Task: estimate the PBE+U result for MnRu₂O₄ [I4₁/amd, #141].
Answer: volume per atom 11.2 Å³ per atom

Task: estimate the PBE result for ordered In₀.₅Ga₀.₂₅Al₀.₂₅As [Pm, #6] (+3% biaxial strain in (100), no Poisson relaxation).
Answer: calculated band-gap energy 0.00 eV

Q: What does Tersoff (force field) give for ordered Si₀.₅Ge₀.₅ [Cm, #8] (uniaxial strain ε = +1.2% along [010])?
A: The total energy per atom referenced to zero strain is 1.389 meV/atom and the uniaxial stress σ (positive in tension) is 1.742 GPa.

Q: What does PBEsol give for vacancy-ordered double perovskite cesium hexaiodotellurate (uniaxial strain ε = +1% along [111])?
A: The volume per atom is 43.7 Å³ per atom.

Q: What does CHGNet 0.3.0 (machine-learned potential) give for GaAl₂N₃ [Cm, #8] (+1.2% biaxial strain parallel to (001))?
A: The total energy per atom referenced to zero strain is 2.547 meV/atom and the avg. in-plane stress (+ = tension) is 3.053 GPa.

Q: What does PBE give for Al₂NP [P3m1, #156]?
A: The enthalpy of formation is -0.66 eV atom⁻¹.

Experiment gives Ta (P-421m) a volume of 18.44 Å³/atom (295 K, diffraction).
Q: What does SevenNet-0 (machine-learned potential) give for β-tantalum metal [P4₂/mnm, #136]?
A: The volume per atom is 18.7 Å³ per atom.

Task: estimate the PBE result for Mo9PtNiCu [P4mm] (+1.6% biaxial strain in the (001) plane).
Answer: density of electronic states g(E) within roughly 0.4 eV on either side of the Fermi level 0.780 states/eV per atom